DFT results

Within HSE06 hybrid DFT, trigonal BaPtSe₆Te in #149 is found to have a calculated E_g^dir of 0.549 eV. orthorhombic C₃Ge₃Si₄Sn₂ in #25 (+2% biaxial strain in (010), no Poisson relaxation) was studied in HSE06 hybrid DFT, where its calculated E_g^dir equals 0.557 eV. Within HSE06 hybrid DFT, NaInSe2 in I-42d (on the lattice of NaInS2) is found to have a calculated E_g^dir of 2.758 eV and a hole effective mass (harmonic mean over directions) of 0.529 m_0. monoclinic BiSbSc₂Se₆ in #8 (under +4.5% shear between [001] and [010]) was studied in r2SCAN meta-GGA, where its calculated E_g^dir equals 1.239 eV. Within HSE06 hybrid DFT, tetragonal BCdLiN₂ in #119 is found to have a calculated E_g^dir of 3.670 eV, a hole effective mass (harmonic mean over directions) of 0.851 m_0, a Hill-averaged shear modulus G_H of 21.60 GPa, an aggregate Young's modulus Y (VRH) of 59.59 GPa, an elastic stiffness c11 of 109.3 GPa and an elastic stiffness c12 of 54.72 GPa. monoclinic AlAs₄In₄P in #8 was studied in PBE0@PBE, where its calculated E_g^dir equals 1.450 eV. Within HSE06 hybrid DFT, tetragonal Cs₄N₈Nb₃Ta in #81 is found to have a calculated E_g^dir of 2.813 eV. rhombohedral N in #167 was studied in evGW0@r²SCAN, where its calculated E_g^dir equals 14.26 eV. In experiments on N2 (Pa-3), the optical gap is 8.5 eV (film, 6 K, VUV absorption). LaAsO4 in I41/amd was studied in GGA-PBEsol, where its calculated E_g^dir equals 3.872 eV. Within HISS+SOC, tetragonal Hg₂Pb₃S₅ in #139 is found to have a calculated E_g^dir of 0.812 eV and a hole effective mass (harmonic mean over directions) of 0.331 m_0. orthorhombic Ba₃O₉Ti₂Zr in #25 (+1% (010) biaxial strain) was studied in r2SCAN meta-GGA, where its calculated E_g^dir equals 3.012 eV. orthorhombic N₅Ta₃ (uniaxially strained by +1.5% along [001]) was studied in HSE12s, where its calculated E_g^dir equals 2.524 eV. monoclinic C₁₂H₄Br₄O₂ in #14 (pressure: 6 GPa) was studied in HSE06+D3(BJ), where its calculated E_g^dir equals 1.439 eV. Within r2SCAN meta-GGA, cubic Ba₄LiO₁₂Ta₃ in #229 is found to have a calculated E_g^dir of 3.485 eV. Within N12-SX, rhombohedral Bi₂S₄Sr in #166 is found to have a calculated E_g^dir of 1.935 eV. Within r²SCAN+D3(BJ), orthorhombic C₁₂H₄N₄S₃ in #33 (pressure: 3 GPa) is found to have a calculated E_g^dir of 1.279 eV. Within DD-RSH-CAM, hexagonal BeNaP in #194 is found to have a calculated E_g^dir of 2.655 eV. rhombohedral Br₆CGa₄O in #160 (pressure: 1 GPa) was studied in r²SCAN+D3(BJ), where its calculated E_g^dir equals 2.670 eV. tetragonal CuMg₂S₄Sc in #121 was studied in PBE0, where its calculated E_g^dir equals 4.156 eV. Li4HF3 in Pm-3m (+1.5% uniaxial strain along [111], other dimensions held) was studied in r2SCAN meta-GGA, where its calculated E_g^dir equals 7.979 eV. monoclinic GaN₃SiZn in #9 was studied in AM05, where its calculated E_g^dir equals 3.222 eV. monoclinic Al₆AsN₅ in #8 was studied in HSE06@PBE, where its calculated E_g^dir equals 2.169 eV. monoclinic C₇H₅As in #7 was studied in HSE06+D3, where its calculated E_g^dir equals 3.703 eV, its Hill-averaged shear modulus G_H equals 2.66 GPa, its aggregate Young's modulus Y (VRH) equals 7.03 GPa and its Poisson's ratio (Voigt–Reuss–Hill average) equals 0.324. Within evGW0@r²SCAN, tetradymite (Bi₂STe₂) is found to have a calculated E_g^dir of 0.725 eV. In experiments on it, the band gap is 0.22 eV (polycrystal, from the Seebeck coefficient against temperature). Within r²SCAN0, monoclinic NbO₅Ta in #8 is found to have a calculated E_g^dir of 5.629 eV. cubic O₆PdSr₂Zr in #225 was studied in TASK, where its calculated E_g^dir equals 1.782 eV. Within TPSSh, trigonal Ag₂As₄Mg₂Sr₃ in #164 is found to have a calculated E_g^dir of 0.666 eV. rhombohedral Mg₂O₆TiZr in #146 (+2.4% biaxial strain in (11-20), no Poisson relaxation) was studied in GW (G0W0@PBEsol), where its calculated E_g^dir equals 5.711 eV. cubic FNa₃Te in #221 was studied in HSE06 hybrid DFT, where its calculated E_g^dir equals 3.405 eV and its hole effective mass (harmonic mean over directions) equals 0.768 m_0. Within HSE06 hybrid DFT, Pb4SnSTe4 in I4mm is found to have a calculated E_g^dir of 0.551 eV. tetragonal GaGeNaO₄ in #82 was studied in HSE06 hybrid DFT, where its calculated E_g^dir equals 5.248 eV and its hole effective mass (harmonic mean over directions) equals 2.456 m_0. C10H6Se2 in P-1 was studied in HSE06+D3, where its calculated E_g^dir equals 3.204 eV.